orthorhombic HfSnO4 [Cmmm] (+3% uniaxial strain along [100]) was studied in GW (G0W0 from PBE), where its computed band gap equals 3.45 eV.

tetragonal TiNbRu4Al2 [P4/mmm] (+1% biaxial strain in the (001) plane) was studied in vdW-DF, where its computed band gap equals 0.00 eV.

Within GGA-PBE, WMo3Te8 [Pm] (+2% uniaxial strain along [010]) is found to have a computed band gap of 0.00 eV.

Within LDA, δ2-MoN (+6.75% shear strain between [11-20] and [0001]) is found to have a computed band gap of 0.00 eV. Experimentally, unstrained MoN (hexagonal, ordered, P63mc) has a band gap of 0 eV (a metal, no gap).

Within HSEsol, hexagonal La4MnOS6 [P6_3mc] (remark: not the ground state) is found to have a computed band gap of 3.17 eV.

Within PBE+D3, Sr2Cu3O5 [Immm] (-3% biaxial strain in the (100) plane, other dimensions held) is found to have a computed band gap of 0.00 eV.

Within r2SCAN+rVV10, Cd3S2Se [P3m1] (+0.75% biaxial strain in the (0001) plane) is found to have a computed band gap of 1.07 eV.

cuprite (Cu2O) (+2.4% biaxial strain in the (111) plane, other dimensions held) was studied in r2SCANh, where its computed band gap equals 1.44 eV. As measured, unstrained Cu2O (cuprite, Pn-3m) has a band gap of 2.0 eV.

triclinic ordered Si1.5Sn0.25Ge0.25C [P1] (+1% biaxial strain in the (001) plane) was studied in optB88-vdW, where its computed band gap equals 0.00 eV.

orthorhombic Hf2TiO6 [Immm] (at 2 GPa) was studied in r2SCAN0, where its computed band gap equals 4.33 eV.

Within GGA-PBE, cubic AuAgIn [F-43m] is found to have a computed band gap of 0.00 eV.

Within GGA-PBE, tetragonal Mn3Co3Pt2 [P4mm] (-1.2% uniaxial strain along [110]) (remark: not the ground state) is found to have a computed band gap of 0.00 eV.

Within GGA-PBE, tetragonal Hf2CoPt3Si4 [P-4m2] (+4.5% biaxial strain in the (001) plane, other dimensions held) is found to have a computed band gap of 0.00 eV.

A two-dimensional crystal of Nb2CO2 (-2% biaxial strain in its plane) was studied in GGA-PBE, where its computed band gap equals 0.00 eV.

InGaTe3 [Cm] was studied in HSE06@PBE, where its computed band gap equals 0.51 eV.

Within HSE06@PBE, Zn2SSe [F-43m] is found to have a computed band gap of 2.45 eV.

MgLaLuSe4 [I4mm] was studied in HSE06@PBE, where its computed band gap equals 2.12 eV.

Within r2SCAN+rVV10, ZrSSe [P3m1] is found to have a computed band gap of 0.91 eV. In the lab, ZrSSe (alloy, P-3m1) shows a band gap of 1.32 eV (optical absorption).

Within RPBE, rhombohedral BaAl2ZrO6 [R32] is found to have a computed band gap of 3.09 eV.

A sheet of InSe (+3% biaxial strain in its plane) was studied in PBE0@PBE, where its computed band gap equals 2.15 eV.

cubic TaCd3 [Pm-3m] (+1% biaxial strain in the (001) plane, other dimensions held) was studied in GGA-PBE, where its computed band gap equals 0.00 eV.

Within GW (G0W0 from PBE), tetragonal ordered MgS0.5Se0.5 [P4/mmm] (+1.5% uniaxial strain along [110], other dimensions held) is found to have a computed band gap of 3.40 eV.

orthorhombic ZrSnTe4 [Cmmm] was studied in revTPSS, where its computed band gap equals 0.00 eV.

Within HSE06, tetragonal ordered CdSnSe1.5S0.5 [I4/mmm] (at 1 GPa) is found to have a computed band gap of 0.00 eV.

Within GGA-PBEsol, a two-dimensional crystal of SnSe (-2% biaxial strain in its plane) is found to have a computed band gap of 0.64 eV.

Within HSE06, elpasolite-type Cs2AgInF6 is found to have a computed band gap of 3.95 eV.

monoclinic TaWMo6 [Pm] (+1% biaxial strain in the (001) plane) was studied in TPSS, where its computed band gap equals 0.00 eV.

Within GGA-PBEsol, rhombohedral HfWCSi [R3m] (-2% biaxial strain in the (0001) plane) is found to have a computed band gap of 0.00 eV.

Within PBE+U, rhombohedral AgTaO3 [R3c] is found to have a computed band gap of 1.88 eV.

tetragonal AgCuAl6 [P4/mmm] was studied in PBE+D3(BJ), where its computed band gap equals 0.00 eV.

trigonal GaAlNSb [P3m1] was studied in r2SCAN+SOC, where its computed band gap equals 0.00 eV.

Within GGA-PBEsol, Na2Zn2CSe [P4mm] (+2.4% uniaxial strain along [001]) is found to have a computed band gap of 0.49 eV.